SnCuO2 [P4mm], sheet, 2 layers by PBE+D3(BJ) (remark: doubtful: the k-mesh, or the interpolation on it, may be too coarse) → average DOS within approximately ±0.2 eV of the Fermi level 0.328 states/eV per atom
WC-type niobium mononitride, C<sub>N</sub> center, 1 in 18 by PBE (remark: doubtful) → average DOS within approximately ±0.4 eV of the Fermi level 0.186 states/eV per atom
(11-20)-oriented Ga<sub>2</sub>NP surface [R3m], 3.6 Å film by optB88-vdW → ionization energy 5.88 eV
tantalum titanium vanadium silicide (TaTiV<sub>2</sub>Si<sub>8</sub>) [C222] by r2SCAN → V/N 13.4 Å³/atom
zirconium oxide, (100)-cut slab, about 8 Å thick, with Se for the outermost O by HSE06@PBE (remark: doubtful: the cells may differ in a second way, such as a distortion that only some of them made, so their differences needn't come from the stated change) → calculated bandgap 3.03 eV
Ru<sub>2</sub>Al<sub>3</sub> intermetallic, (001)-cut slab, about 14 Å thick, with Ge for the outermost Al by PBEsol → calculated bandgap 0.00 eV
ZrSnTe4, sheet by PBE → average DOS within approximately ±0.4 eV of the Fermi level 0.447 states/eV per atom
magnesium nickel sulfide (MgNi<sub>4</sub>S<sub>6</sub>) [R-3] by PBEsol → formation energy from the elements -0.50 eV/atom
gallium aluminum arsenide (GaAlAs<sub>2</sub>) [P3m1], (11-20) surface, 10.0 Å film by r2SCAN → conduction band minimum below the vacuum level 3.93 eV
lanthanum copper oxyselenide [P4/nmm] by PBE → V/N 18.4 Å³/atom; vs lab value: volume = 18.19 Å³/atom (diffraction)
calcium molybdate [I4<sub>1</sub>/amd] by PBE → formation energy from the elements -2.57 eV/atom; vs lab value: CaMoO4 (tetragonal, I41/a): formation enthalpy = -1546 kJ/mol, or -2.6705 eV/atom (298 K)
lanthanum manganese arsenide (LaMnAs) [P4/nmm], (100) surface, 8.0 Å film by PBEsol → magnetic moment per atom 0.53 Bohr magnetons per atom
NbTaCo<sub>6</sub> intermetallic [P4/mmm] by PBEsol → V/N 11.6 Å³/atom
ZrHf<sub>3</sub>CN [Amm2] by PBE → calculated bandgap 0.00 eV
(100)-oriented Mg<sub>3</sub>SSe<sub>2</sub> surface [I-4m2], 8.3 Å film by PBE+D3(BJ) (remark: doubtful: it includes the strain energy of another functional's geometry) → γ<sub>surf</sub> 0.70 J m-2
(110)-oriented chalcopyrite GaInP<sub>2</sub> surface [I-42d], 6.0 Å film by HSE06@PBE → conduction band minimum below the vacuum level 4.53 eV
omega-phase titanium by rev-vdW-DF2 → calculated bandgap 0.00 eV; vs lab value: Ti (hexagonal): band gap = 0 eV (a metal, no gap)
palladium nickel germanide (PdNiGe<sub>2</sub>) [Pmn2<sub>1</sub>], (100) surface, 3.5 Å film by PBE → average DOS within approximately ±0.2 eV of the Fermi level 0.575 states/eV per atom
Mg2PtSi [P63/mmc], Fe substituting for Pt, 1 in 8 by LDA (remark: doubtful) → energy of substitution 1.30 eV
rhodium nickel arsenide (RhNiAs) [P4/nmm], V<sub>Rh</sub>[0] center, 24-atom cell, from the pure elements by PBEsol → formation energy E<sub>f</sub> 0.96 eV
tungsten molybdenum nitride (WMo<sub>3</sub>N<sub>4</sub>) [P-6m2], C<sub>N</sub> center (next to 6 Mo), 1 in 16 by LDA → average DOS within approximately ±0.4 eV of the Fermi level 0.383 states/eV per atom
wurtzite magnesium telluride [P6<sub>3</sub>mc] by PET-OMAD-S+D3(BJ) (machine-learned potential) → V/N 32.0 Å³/atom; vs lab value: volume = 32.42 Å³/atom (diffraction)
RuCuAl<sub>4</sub> intermetallic [R-3m] by PBE → average DOS within approximately ±0.4 eV of the Fermi level 0.391 states/eV per atom
ZrTiS4 [P-3m1], neutral Zr vacancy, 24-atom cell, from the pure elements by PBE+D3(BJ) → formation energy E<sub>f</sub> 8.92 eV